Q: What does GW (G0W0@PBE) give for zinc-blende ZnS (F-43m) (+3% biaxial strain in the (001) plane)?
A: The theoretical band gap is 3.12 eV.
Experimentally, unstrained ZnS (zincblende, F-43m) has a band gap of 3.7 eV (300 K).

Task: estimate the DFT (PBE) result for ordered In0.5Al0.5N (P3m1) ((10-10) in-plane biaxial strain of -1.2%).
Answer: theoretical band gap 1.01 eV
When In0.5Al0.5N (alloy, wurtzite, P63mc) is measured, the optical gap is 2.56 eV (film, sputtered on sapphire, degenerate n-type 10^20-10^21 cm-3, Burstein-Moss shifted).

Q: What does DFT-LDA give for Mg4NiAg3Sb4 (P-43m)?
A: The theoretical band gap is 0.00 eV.

Q: What does PBE+D4 give for GaBAs2 (P-4m2)?
A: The theoretical band gap is 0.36 eV.

Q: What does DFT (PBE) give for Na2O (Fm-3m) (-1% uniaxial strain along [001])?
A: The theoretical band gap is 2.02 eV.

Q: What does PW91 give for ZrNbCN (P3m1)?
A: The theoretical band gap is 0.00 eV.

Q: What does r2SCAN meta-GGA give for sphalerite ZnSe?
A: The theoretical band gap is 1.89 eV.
Experiment gives it a band gap of 2.82 eV.

Q: What does GW (G0W0@PBE) give for InGaP2 (P3m1) (+2.4% uniaxial strain along [0001])?
A: The theoretical band gap is 1.26 eV.
When unstrained Ga0.5In0.5P (alloy, F-43m) is measured, the band gap is 1.9 eV (298 K, direct, random alloy (disordered Ga/In)).

Task: estimate the DFT (PBE) result for ZrOs2 (P63/mmc).
Answer: theoretical band gap 0.00 eV
Measurements on ZrOs2 (P63/mmc) find a band gap of 0 eV (a metal, no gap).

Task: estimate the r2SCAN+SOC result for HfZrTiN3 (I4mm).
Answer: theoretical band gap 0.00 eV

Q: What does DFT (PBE) give for ZnGeN2 (R-3m) ((0001) in-plane biaxial strain of +2.4%)?
A: The theoretical band gap is 0.62 eV.
In the lab, unstrained ZnGeN2 (beta-NaFeO2-type orthorhombic, Pna21) shows a band gap of 3.4 eV (powder, UV-vis diffuse reflectance).

Q: What does GW (G0W0@PBEsol) give for ScAgO2 (P63/mmc)?
A: The theoretical band gap is 3.54 eV.
Measurements on ScAgO2 (R-3m) find an optical gap of 3.8 eV (powder, diffuse reflectance).

Task: estimate the DFT-LDA result for rock-salt TiC (Fm-3m) (at 12 GPa).
Answer: theoretical band gap 0.00 eV

Task: estimate the DFT (PBE) result for B3 AlP (+3.6% shear deformation between [110] and [001]).
Answer: theoretical band gap 1.46 eV
When unstrained AlP (F-43m) is measured, the band gap is 2.43 eV.

Task: estimate the GW (G0W0@PBE) result for ordered AlSb0.5As0.5 (P-4m2).
Answer: theoretical band gap 1.26 eV

Task: estimate the HSE06@PBE result for CdCl2-type CdBr2 (R-3m) (-1.2% biaxial strain in the (0001) plane).
Answer: theoretical band gap 3.85 eV
As measured, unstrained CdBr2 (R-3m) has a band gap of 4.5 eV.

Q: What does PBE+D2 give for Ga2AlPN2 (I-4m2)?
A: The theoretical band gap is 0.15 eV.

Task: estimate the r2SCAN meta-GGA result for zhangpeishanite (BaFCl).
Answer: theoretical band gap 5.96 eV

Q: What does GW (G0W0@PBEsol) give for HfNiGe (F-43m) (-3.6% biaxial strain parallel to (001), zero out-of-plane strain)?
A: The theoretical band gap is 1.10 eV.

Task: estimate the HSE06@PBE result for zinc-blende AlAs (F-43m) (external pressure of 1 GPa).
Answer: theoretical band gap 2.08 eV
Measurements on AlAs (F-43m) at ambient pressure find a band gap of 2.16 eV.

Q: What does PBE0@PBE give for KTaO3 (Pm-3m)?
A: The theoretical band gap is 4.60 eV.
Experimentally, it has a band gap of 3.4 eV.

Q: What does GW (G0W0@PBE) give for half-Heusler ScAuSn (F-43m)?
A: The theoretical band gap is 0.17 eV.

Q: What does PBE0 give for wurtzite CdSe (external pressure of 1 GPa)?
A: The theoretical band gap is 2.10 eV.
In the lab, CdSe (P63mc) at ambient pressure shows a band gap of 1.8 eV (295 K).

Task: estimate the PBE+SOC result for NaCl-type BaSe ((001) in-plane biaxial strain of +2%).
Answer: theoretical band gap 1.75 eV
Measurements on unstrained BaSe (Fm-3m) find a band gap of 3.7 eV.

Task: estimate the DFT (PBEsol) result for TiPdGe (F-43m) (external pressure of 20 GPa).
Answer: theoretical band gap 0.82 eV

Task: estimate the DFT (PBEsol) result for AlNiBN (P4/nmm).
Answer: theoretical band gap 0.00 eV

Q: What does TPSS give for ordered Rb0.5K0.5H (P4/mmm)?
A: The theoretical band gap is 3.31 eV.

Task: estimate the RPBE result for LaPS4 (I-4).
Answer: theoretical band gap 1.55 eV

Task: estimate the GW (G0W0@PBE) result for BaCO3 (R3m) (+1.5% uniaxial strain along [0001]).
Answer: theoretical band gap 7.03 eV

Q: What does DFT (PBEsol) give for BeZn2S2Se (P3m1) ((0001) in-plane biaxial strain of -1.5%)?
A: The theoretical band gap is 1.89 eV.

Q: What does r2SCAN meta-GGA give for TaNbGe (P3m1)?
A: The theoretical band gap is 0.00 eV.

Q: What does DFT-LDA give for YRu2Si2 (I4/mmm) (lattice parameters set to LaRu2Si2 values)?
A: The theoretical band gap is 0.00 eV.